Computed values

Crystal & Space group & System & Method & Remark & Result & experimental value \\
\hline
Ta6Co16Si7 & Fm-3m, cubic & - & DFT-r2SCAN & - & modulus of rigidity 141 GPa; Young's modulus of elasticity 355 GPa & - \\
Cs3NaMo2O8 & P-3m1 & - & r2SCAN+rVV10 & - & bulk elastic modulus 31 GPa & - \\
Zn3MoN4 & Pmn21 & - & DFT-r2SCAN & - & Fröhlich α_h 1.27; hole Fröhlich polaron binding energy E_pol 89.9 meV; Fröhlich polaron mass for holes 1.971 mₑ; mode-averaged longitudinal polar-optical phonon energy 70 meV; high-frequency relative permittivity used in polaron modelling 7.05; static dielectric constant used in the polaron calculation 14.0 & - \\
10H-ZnS & - & - & DFT-r2SCAN & - & computed minimum direct band gap 2.72 eV & ZnS (cubic, F-43m): band gap = 3.8 eV (single crystal) \\
TbPoF & P213, cubic & - & DFT-HSE06 & 4f levels left out & computed band gap 2.9 eV & - \\
Ta7WGe8As8 & P4mm, tetragonal & - & DFT-r2SCAN & - & mass per unit volume 10.83 g/cm^3; energy relative to competing phases 63 meV atom⁻¹; cohesive energy (E_coh) 5.22 eV/atom; DOS at the Fermi level 0.25 per eV per atom & - \\
Mg2PbBi2 & P-3m1, trigonal & temperature: 300 & r2SCAN+rVV10 & - & κ_ph ∥ c (300 K, BTE, r2SCAN) 0.81 W/m-K & - \\
HgGa2GeAs4 & I-42m, tetragonal & temperature: 300, grain: 50, mass of: Ge, mass: 28.1 & Boltzmann equation in PET-MAD, on a structure that the potential relaxed and DFT didn't, with Ge's mass set to 28.1 & - & off-diagonal share of the phonon thermal conductivity at 300 K (BTE, machine-learned force field, mass of one atomic species changed) 1.09 %; Γ_4ph/Γ_total of heat-carrying modes (300 K, MLIP-based BTE, modified mass for one element) 12.0 %; phonon MFP at 50% κ_L accumulation at 300 K from the MLIP-based BTE with the atomic mass of one element modified 92.1 nm; κ_lat(300 K) along the a axis from the BTE with MLIP force constants and mass substitution on one element 8.41 W/m-K; MLIP-based phonon thermal conductivity in the b direction at 300 K from Boltzmann transport theory with one element's mass artificially altered 8.41 W/m-K; MLIP-based κ_ph parallel to c at 300 K from the Peierls–Boltzmann equation, with one element assigned a different atomic mass 6.79 W/m-K & - \\
SnSe2 & R-3m & - & r2SCAN+rVV10 & - & magnetization M 0.0 μ_B/atom & - \\
AgScSe2 & R3m, rhombohedral & - & DFT-r2SCAN & - & bulk elastic modulus 63 GPa & - \\
HfMoTe2S2 & P3m1, trigonal & - & DFT-HSE06 & - & computed minimum direct band gap 0.90 eV & - \\
Cs2AgIn3Te6 & C2/c, monoclinic & - & DFT-HSE06 & - & computed band gap 1.9 eV & - \\
Mn3N & P6322 & double counting: fixed, bands: r2scan, kelvin: 600 & r2SCAN+DMFT at 600 K with a fixed double counting & - & sensitivity of the electrical resistivity to a factor-of-ten decrease in the assumed scattering rate 1 % & - \\
NaLi3Mg2Cd2Bi4 & P-42m, tetragonal & - & DFT-HSE06 & without spin-orbit coupling & computed band gap 0.2 eV & - \\
BeTa4Se8 & F-43m, cubic & - & Meep, on r2SCAN with the gap of HSE06 & - & image contrast of the mask's dense lines 96.2 %; mask's best-focus shift between two pitches 4.8 nm & - \\
MoTc4Si3 & Cmcm & - & DFT-r2SCAN & - & mass per unit volume 8.74 g/cm^3; energy relative to competing phases 41 meV atom⁻¹; cohesive energy (E_coh) 5.99 eV/atom; DOS at the Fermi level 0.77 per eV per atom & - \\
TiTe & P4/nmm, tetragonal & - & r2SCAN+D4 & - & volume 23 Å³ per atom & TiTe (P63/mmc): volume = 20.34 Å³/atom (diffraction) \\
CuAu-ordered GaAlAs2 & P-4m2 & temperature: 300 & DFT-r2SCAN & - & r2SCAN Boltzmann-transport lattice thermal conductivity κ_l along the best-conducting direction at 300 K 45.70 W/m-K; isotopically pure average lattice thermal conductivity at 300 K (r2SCAN, BTE) 44.28 W/m-K; four-phonon scattering rate of heat-carrying phonons normalized to their total rate at 300 K (Boltzmann equation, r2SCAN functional) 10.3 %; phonon MFP at 50% of cumulative κ_L at 300 K from the Boltzmann transport equation with r2SCAN 245.3 nm; r2SCAN phonon thermal conductivity in the a direction at 300 K from Boltzmann transport theory 45.70 W/m-K; phonon thermal conductivity along b at 300 K from r²SCAN Boltzmann transport calculations 45.70 W/m-K & Al0.5Ga0.5As (alloy, F-43m): thermal conductivity = 11 W/(m K) (alloy) \\
Nb4C3S2 & P-3m1, trigonal & gap: HSE06, wavelength: 248, period: 100, width: 30, height: 150 & r2SCAN+rVV10, with independent particles & - & film RI at 248 nm 2.94; k (film, λ = 248 nm) 2.07 & - \\
NaHg3 & P63/mmc, hexagonal & - & DFT-r2SCAN & - & E_form -0.2 eV/atom & - \\
chalcopyrite CuInS2 & I-42d & - & DFT-r2SCAN & - & volume 21 Å³ per atom & volume = 21.04 Å³/atom (diffraction) \\
NdZnPO & R-3m, rhombohedral & - & DFT-HSE06 & without spin-orbit coupling & electron Fermi-surface complexity factor calculated with the HSE06 hybrid functional 9.7; HSE06 electron effective mass along the lightest direction 0.54 mₑ; m_e* (HSE06, heaviest direction) 1.24 mₑ; minimum same-k energy spacing from the lowest conduction band to the next near the conduction band minimum in HSE06 0.37 eV; assured electron complexity factor (HSE06) 3.4; assured HSE06 electron DOS effective mass 1.12 mₑ & - \\
Pt3In2Se2 & R-3m, rhombohedral & - & DFT-r2SCAN & - & mass per unit volume 11.56 g/cm^3; energy relative to competing phases 145 meV atom⁻¹; cohesive energy (E_coh) 4.26 eV/atom; DOS at the Fermi level 0.39 per eV per atom & - \\
MgGe2B12 & Imma & - & r2SCAN+rVV10 & - & E_form 0.0 eV/atom & - \\
ScZr2C3 & Immm, orthorhombic & - & DFT-r2SCAN & - & modulus of rigidity 138 GPa; Young's modulus of elasticity 337 GPa & - \\
Te8S & C2, monoclinic & temperature: 300, bands: hse06, carriers: holes, doping: 19 & perturbation theory (r2SCAN) & - & high-frequency dielectric constant used as input to AMSET 25.8 & - \\
BaAg8 & Cmcm, orthorhombic & (011) slab & DFT-PBEsol & - & work function 3.8 eV & - \\
CuCd2GaS4 & Cm, monoclinic & - & DFT-r2SCAN & - & electronic contribution to the dielectric constant from r2SCAN 7.37 & - \\
CaTi2O4 & Cmcm, orthorhombic & - & r2SCAN+U & - & largest atom-resolved magnetic moment 0.64 μ_B; μ_0M 0.00 T; energy by which FM order is favored over the best competing order -112 meV per magnetic atom & - \\
Cs4Cd2GeSiTe8 & Pca21, orthorhombic & temperature: 300 & r2SCAN+rVV10 & - & isotopically pure average lattice thermal conductivity at 300 K (r2SCAN, BTE) 0.23 W/m-K; four-phonon scattering rate of heat-carrying phonons normalized to their total rate at 300 K (Boltzmann equation, r2SCAN functional) 22.0 %; phonon MFP at 50% of cumulative κ_L at 300 K from the Boltzmann transport equation with r2SCAN 7.9 nm & - \\
CuBe2 & I4/mmm, tetragonal & (101) slab & DFT-r2SCAN & - & surface energy 2.2 J/m² & - \\
LaTaO4 & P2/c, monoclinic & - & r2SCAN, Reuss's bound at 300 K & - & B_R (300 K, r2SCAN) 135.5 GPa & - \\